Calculated properties

MoN [P63/mmc]
functional: r2SCAN meta-GGA
electrical resistivity at 300 K: 18.3 μΩ·cm

Sc2NbSi2 [P4/mbm, #127]
functional: r2SCAN meta-GGA
electrical resistivity at 300 K: 43.1 μΩ·cm

AgInSn [Ima2, #46]
functional: r2SCAN meta-GGA
electrical resistivity at 300 K: 23.1 μΩ·cm

HfZrMoZn [P4mm]
functional: r2SCAN meta-GGA
electrical resistivity at 300 K: 31.2 μΩ·cm

Y2Pt2Ag [Immm]
functional: r2SCAN meta-GGA
electrical resistivity at 300 K: 28.2 μΩ·cm

La4Se3S [Pm-3m, #221], at the lattice parameters of Y4Se3S
functional: GGA-PBEsol
electrical resistivity at 300 K: 11.1 μΩ·cm

MgHfIrZn [F-43m, #216], at the lattice parameters of MgTiIrZn
functional: GGA-PBEsol
electrical resistivity at 300 K: 26.0 μΩ·cm

copper gallium ditelluride [R-3m, #166]
functional: GGA-PBEsol
electrical resistivity at 300 K: 26.2 μΩ·cm

TiWIr6 [P4/mmm, #123]
functional: r2SCAN meta-GGA
electrical resistivity at 300 K: 8.9 μΩ·cm

rutile iridium(IV) oxide, +1% uniaxial strain parallel to [110]
functional: GGA-PBEsol
electrical resistivity at 300 K: 8.2 μΩ·cm
measured: unstrained IrO2 (P42/mnm): resistivity = 30 μΩ cm (295 K)

BaCu2InS4 [I222]
functional: GGA-PBEsol
remark: doubtful
electrical resistivity at 300 K: 160.5 μΩ·cm

PdZn3 [Cmcm, #63]
functional: r2SCAN meta-GGA
electrical resistivity at 300 K: 10.2 μΩ·cm

LuZr3N4 [Pm-3m, #221]
functional: GGA-PBEsol
electrical resistivity at 300 K: 12.1 μΩ·cm

Hf2ZnGa3 [R-3m, #166]
functional: r2SCAN meta-GGA
electrical resistivity at 300 K: 20.1 μΩ·cm

HfZrSi2 [Amm2, #38]
functional: r2SCAN meta-GGA
electrical resistivity at 300 K: 13.0 μΩ·cm

TaV3Si2C2 [P3m1, #156], at the lattice parameters of TaV3Ga2C2
functional: GGA-PBEsol
electrical resistivity at 300 K: 28.5 μΩ·cm